Calculated properties

When AgIn5S8 (P-42m, no. 111) is calculated with DFT-PBEsol, the bulk modulus B is 29 GPa.
When SrAu2Zn (R-3m, no. 166) is calculated with SevenNet-l3i5 (machine-learned potential), the bulk modulus B is 51 GPa.
We ran DFT-PBEsol on Mg3CuAl3Si2 (P-62m, no. 189) and found that its bulk modulus B is 80 GPa.
When In4BAs4Sb (R3m, no. 160) is calculated with DFT-PBEsol, the bulk modulus B is 57 GPa.
We ran PET-OMAD-S (machine-learned potential) on CuScCl4 (I-4, no. 82) and found that its bulk modulus B is 5 GPa.
When D022-TiGa3 (I4/mmm) is calculated with DFT-PBEsol, the bulk modulus B is 113 GPa.
We ran DFT-PBEsol on Zn3Al2 (I4/mmm) and found that its bulk modulus B is 86 GPa.
We ran DFT-PBEsol on zirconium germanate (Cmmm, no. 65) and found that its bulk modulus B is 218 GPa. As measured, ZrGeO4 (I41/a) has a bulk modulus of 238 GPa (high-pressure angle-dispersive powder X-ray diffraction).
We ran DFT-PBEsol on ZrPdAl2 (Cmcm) and found that its bulk modulus B is 136 GPa.
We ran DFT-PBEsol on Al2CS (P-4m2, no. 115) and found that its bulk modulus B is 118 GPa.
We ran DFT-PBEsol on Ba2Sb2O7 (C2/m, no. 12) and found that its bulk modulus B is 64 GPa.
When ScAlN2 (R3m) is calculated with DFT-PBEsol, the bulk modulus B is 167 GPa.
We ran DFT-PBEsol on LiLuPdSn (F-43m, no. 216) and found that its bulk modulus B is 97 GPa.
We ran DFT-PBEsol on Mn4ZnGa3Ge4 (Amm2, no. 38) and found that its bulk modulus B is 133 GPa.
We ran PET-OMAD-S (machine-learned potential) on Li6H5F (C2/m) and found that its bulk modulus B is 48 GPa.
When Ba2ZnGe (Fm-3m, no. 225) is calculated with SevenNet-0 (machine-learned potential), the bulk modulus B is 20 GPa.